First-principles data

Formula & Symmetry & Case & Theory & Remark & Result & observed \\
\hline
ordered Hf$_{0.5}$Zr$_{0.5}$O$_2$ & #109 & neutral O-site vacancy (site 1 of 5), supercell size: 24 atoms, reference: pure elements & HSE & - & E$_f$ 6.09 eV & - \\
NaAuI4O12 & P1 & W substituting for I (site 2 of 4), 1 in 8 & HSE & - & theoretical widest band gap in the vicinity of the Fermi level 1.856 eV; theoretical electronic gap between occupied and empty levels 1.856 eV; net spin magnetisation per cell 1 μ_B; maximum local spin moment 0.550 μ_B & undoped NaAuI4O12 (P1): band gap = 2.6 eV \\
Ba$_2$CN$_2$I$_2$(010) surface & #12 & slab thickness = 9.5 Å & r2SCAN+SOC & - & ionization potential (IP) 5.04 eV & - \\
copper tetraiodomercurate & #111 & - & r²SCAN & - & a-axis length 6.099 angstrom; c-axis lattice parameter 6.327 angstrom & a = 6.08, c = 6.135 Å (diffraction) \\
Mg$_3$Zn$_8$Al & #160 & Ga on the Al site, 1 out of 4 & HSE & doubtful: it includes the strain energy of another functional's geometry & substitution energy E$_{sub}$ -0.11 eV & - \\
ordered PdIn$_{0.5}$Al$_{0.5}$ & #123 & - & PET-OMat-S (machine-learned potential) & - & E$_{form}$ -0.70 eV per atom & - \\
AgBrCl & #8 & nanosheet, 1L & r²SCAN & doubtful & work function φ 6.48 eV & - \\
Si7C & I-42m & - & HSE & doubtful: it includes the strain energy of another functional's geometry & E$_{form}$ 0.09 eV per atom & - \\
FrK$_2$Ag$_2$AuBi$_2$ & #12 & - & GGA-PBEsol & - & volume per atom 32.6 A^3/atom & - \\
Ge$_4$Se$_5$O$_3$ & #1 & - & HSE & - & theoretical electronic band gap 2.56 eV & - \\
Ga$_2$Te$_4$Se & #12 & - & r2SCAN+D3(BJ) & - & conduction-band effective mass 0.36 m_0 & - \\
Ca$_2$IrAgC & #123 & neutral C-site vacancy, 30-site supercell & GGA-PBEsol & - & density of states N(E) averaged over approximately E$_F$ ± 0.4 eV 0.427 states/eV per atom & - \\
MgRuGa2 & P21/c & (010) surface, 3.7 Å film & BEEF-vdW & - & work function φ 4.02 eV & - \\
Sr4Ag & Pm-3m & neutral Ag vacancy, 35-atom cell & r²SCAN & - & density of states N(E) averaged over approximately E$_F$ ± 0.4 eV 1.031 states/eV per atom & - \\
Y4Sc2O9 & P21/c & - & GGA-PBEsol & - & average distance between Sc and its 4 nearest neighbours 1.963 angstrom & - \\
LaAg$_2$Si$_2$ & #139 & - & GGA-PBEsol & - & density of states N(E) averaged over approximately E$_F$ ± 0.4 eV 0.269 states/eV per atom & - \\
LiHAlPO5 & P-1 & - & r²SCAN & - & a-axis length 5.032 angstrom; length of lattice vector b 5.191 angstrom; c-axis lattice parameter 7.037 angstrom & a = 5.18, b = 7.15, c = 5.04 Å (triclinic montebrasite, structure determination from earlier work, on the paper's own axes) \\
Ge$_3$Si$_2$C & #119 & neutral Si-site vacancy, 54-site supercell & r²SCAN & - & mean radial displacement of the defect's first coordination shell (positive outward) -0.255 angstrom; maximum atomic displacement in the host lattice 0.397 angstrom & - \\
Pt3Ir2Co & Cmmm & - & N12 & - & theoretical electronic band gap 0.00 eV & - \\
chalcopyrite silver aluminum ditelluride & - & Cl on the Te site, 1 out of 16 & GGA-PBEsol & - & theoretical widest band gap in the vicinity of the Fermi level 0.964 eV; theoretical electronic gap between occupied and empty levels 0.000 eV & undoped AgAlTe2 (I-42d): band gap = 2.27 eV (300 K, room-temperature measurement quoted from Tell et al.) \\
M-fergusonite lutetium orthoniobate & - & Na on the Nb site, 1 out of 4 & rev-vdW-DF2 & - & net spin magnetisation per cell 4 μ_B; maximum local spin moment 0.627 μ_B & - \\
hexagonal zinc telluride & #186 & Be on the Zn site, 1 out of 18 & DFT-LDA & - & theoretical widest band gap in the vicinity of the Fermi level 1.169 eV; theoretical electronic gap between occupied and empty levels 1.169 eV & ZnTe (P63mc): band gap = 2.3 eV (nanostructure, micro-photoluminescence of single nanowires at room temperature) \\
ordered Zr$_{0.5}$Ti$_{0.5}$Si$_2$ & #51 & - & TM & - & density of states N(E) averaged over approximately E$_F$ ± 0.4 eV 0.295 states/eV per atom & - \\
SrV3O8 & C2/m & (100) surface, 4.3 Å film & r2SCAN+SOC & - & surface energy 1.59 J/m^2 & - \\
Mg$_3$IrGa$_3$Ge$_2$ & #157 & Al on the Ge site, 1 out of 6 & r²SCAN & - & density of states N(E) averaged over approximately E$_F$ ± 0.4 eV 0.310 states/eV per atom & - \\
Au4Cu3Ga & Fmmm & - & GGA-PBEsol & - & density of states N(E) averaged over approximately E$_F$ ± 0.4 eV 0.301 states/eV per atom & - \\
BaCoTaO5 & C2/c & (010) surface, 9.5 Å film & HSE & - & magnetic moment 0.50 μB/atom & - \\
SrCu$_4$Ga$_4$ & #87 & - & HSE & - & density of states N(E) averaged over approximately E$_F$ ± 0.2 eV 0.149 states/eV per atom & - \\
Zr$_2$Pt$_2$Ga(010) surface & #15 & slab thickness = 11.2 Å & HSE & - & theoretical electronic band gap 0.00 eV & - \\
Cd6SSe2Te3 & C222 & neutral F interstitial, 24-atom cell & r²SCAN & - & maximum atomic displacement in the host lattice 0.239 angstrom & - \\
CaPd$_6$As$_4$ & #187 & Si on the As site (9-fold site), 1 out of 12 & PBEsol+DMFT & - & largest persistent d-electron local moment in the paramagnet 0.029 μ_B; largest instantaneous d-shell moment m$_{inst}$ 0.779 μ_B & - \\
WGeAs(010) surface & #12 & slab thickness = 9.8 Å & PET-MAD-S 1.6 (machine-learned potential) & - & surface energy 1.74 J/m^2 & - \\